## Zr3GeO8 [P-43m]
r²SCAN results
static εr: 20.3

## RbNaTlGaF6 [F-43m]
r²SCAN results
static εr: 10.9

## orthorhombic perovskite ScAlO3
HSE results
static εr: 18.2

## SrAlTaO5 [C2/c]
HSE results
static εr: 19.2

## DyNbO4 [I41/a]
r²SCAN results
static εr: 18.6
experiment: DyNbO4 (C2/c): static permittivity 17.8 (ceramic, microwave frequency (GHz))

## Ba3Mo2O9 [R-3c]
r2SCAN+U results
static εr: 17.8

## Ho2MgGeO6 [Pmc21]
HSE results
static εr: 12.4

## Ca2ScTaO6 [R3]
r²SCAN results
static εr: 24.4

## Rb2Si4O9 [P63/m]
r²SCAN results
static εr: 6.6

## NaBa8Cu3(AsO4)7(SO4) [P1]
r2SCAN+U, with HSE06's ε∞ results
static εr: 7.2

## Ba2V2O7 [P-1]
HSE results
static εr: 10.9
experiment: static permittivity 7 (ceramic, microwave frequency, sintered at 950 C)

## fergusonite LaNbO4 [C2/c]
r²SCAN results
static εr: 23.7
experiment: static permittivity 19.3 (powder, microwave dielectric measurement)

## Hf3GeO8 [P-43m]
r²SCAN results
static εr: 19.5

## BaPa2O6 [C2/m]
r²SCAN results
static εr: 31.2

## Tl2W2O7 [P21/c]
r²SCAN results
static εr: 27.8

## Hf2B2O7 [Pnma]
r²SCAN results
static εr: 14.0

## Lu2Hf2O7 [Ama2]
HSE results
static εr: 22.4

## La2WO6 [P212121]
HSE results
static εr: 21.0

## Mg2Hf3Zr2O12 [P-1]
r²SCAN results
static εr: 21.2

## BaSr5V2O8(AsO4)2 [P-1]
r²SCAN results
static εr: 20.7

## MgNiScTaO6 [R3]
r2SCAN+U, with HSE06's ε∞ results
static εr: 16.9

## scheelite-type LaAsO4
HSE results
static εr: 14.0

## Al2O2(TeO3) [P-1]
r²SCAN results
static εr: 9.1

## Sc2HfO5 [C2/c]
r²SCAN results
static εr: 19.6

## CaMgAl4O8 [P21/m]
HSE results
static εr: 13.8

## Ca2HfZrO6 [R3]
r²SCAN results
static εr: 21.1

## Sm2MgZrO6 [P21/c]
HSE results
static εr: 21.5

## NaDyCu6O8 [Pm-3]
r2SCAN+U, with PBEsol+U's ε∞ results
static εr: 14.3

## LiCa7V4O12 [P3m1]
HSE results
static εr: 11.8

## Rb4Tl2PbHg8CdS16 [F222]
r2SCAN+rVV10 results
static εr: 9.2

## pyrochlore Lu2Ge2O7
r²SCAN results
static εr: 18.3

## Y2MgZrO6 [P21/c]
HSE results
static εr: 22.9